First-principles data

Task: estimate the HSE result for Li$_{2}$Hg$_{2}$PSb [R3m] (under uniaxial strain of -1% in the [1-100] direction).
Answer: average volume per atom 21.7 Å3/atom

Q: What does MACE-MPA-0 (machine-learned potential) give for TiVW [P4/nmm]?
A: The compression modulus is 166 GPa.

Task: estimate the r²SCAN result for Ga2SiSe [I-42d] (+0.5% biaxial strain in the (100) plane).
Answer: lattice constant c 11.54 angstrom, density ρ 4.398 g/cc, ⟨d$_{NN}$⟩ 2.431 angstrom, shortest Si nearest-neighbour distance 2.388 angstrom, distance from Si to its farthest first-shell neighbor 2.388 angstrom and lattice strain perpendicular to the (100) planes -0.479 %

Task: estimate the r²SCAN result for TiW$_{2}$Nb$_{3}$C$_{3}$ (titanium tungsten niobium carbide) [R3].
Answer: basal-plane resistivity due to electron-phonon scattering at room temperature 26.96 μΩ cm, c-axis electron-phonon resistivity at room temperature 23.25 μΩ cm, electron-phonon coupling constant λ 0.354 and mean free path of electrons at room temperature 7.022 nm

Q: What does MS-B86bl give for TiCuSi$_{2}$ (titanium copper silicide) [P4/nmm]?
A: The formation energy from the elements is -0.41 eV/atom.

Task: estimate the r²SCAN result for SiGeO$_{4}$ [I-4].
Answer: density ρ 2.988 g/cc, ⟨d$_{NN}$⟩ 1.640 angstrom, average distance d$_{avg}$ from Si to the 4 nearest atoms 1.621 angstrom and average distance d$_{avg}$ from Ge to the 4 nearest atoms 1.735 angstrom

Q: What does HSE12+SOC give for SrMgAuSiGe [C222$_{1}$]?
A: The computed band gap E$_{g}$ is 0.00 eV.

Q: What does WC give for the Sc-Zr-Ru-Co compound ScZrRuCo [F-43m]?
A: The computed band gap E$_{g}$ is 0.00 eV.

Q: What does r²SCAN give for Mg$_{2}$Cd$_{3}$Te$_{5}$ (magnesium cadmium telluride) [I-4m2] (uniaxial ε_[100] = +2.4%, ε$_{⊥}$ = 0)?
A: The lowest zone-centre optic mode frequency (negative when imaginary) is 30.95 cm^-1, the average high-frequency dielectric constant is 6.339 and the orientationally averaged refractive index in the long-wavelength limit is 2.518.

Task: estimate the r2SCAN+SOC result for AuAgBr$_{6}$ (gold silver bromide) [P312].
Answer: average volume per atom 27.9 Å3/atom

Task: estimate the PET-MAD-S 1.6 (machine-learned potential) result for In3GaP3As [Amm2].
Answer: orientation-averaged phonon thermal conductivity at room temperature 29.00 W m⁻¹ K⁻¹ and κ$_{l}$,avg (300 K, no isotope scattering) 29.20 W m⁻¹ K⁻¹

Task: estimate the GGA-PBEsol result for Cu$_{2}$HfAs$_{2}$ (copper hafnium arsenide) [P-3m1].
Answer: N(E) within ~0.2 eV of E$_{F}$ 0.155 states/eV per atom, G$_{Hill}$ 41.93 GPa, E$_{Hill}$ 113.3 GPa, elastic stiffness c11 205.6 GPa, elastic stiffness c12 88.82 GPa and elastic stiffness c13 90.97 GPa

Q: What does HSE give for LaAlTe$_{2}$ (lanthanum aluminum telluride) [Pm]?
A: The computed band gap E$_{g}$ is 0.67 eV.

Task: estimate the SCAN+rVV10 result for chalcopyrite CdGeP2 [I-42d].
Answer: computed lowest direct bandgap 1.180 eV
When it is measured, the band gap is 1.8 eV (0 K).

Q: What does HSE give for defect chalcopyrite MgGa$_{2}$Se$_{4}$?
A: The computed band gap E$_{g}$ is 2.92 eV.
Experimentally, MgGa2Se4 (I-4) has a band gap of 2.96 eV (defect chalcopyrite-like, tetragonal, powder, 300 K, UV-Vis-NIR diffuse reflectance).

Task: estimate the r²SCAN result for monoclinic BaCO$_{3}$.
Answer: θ$_{D}$ from the mean sound velocity 300.2 K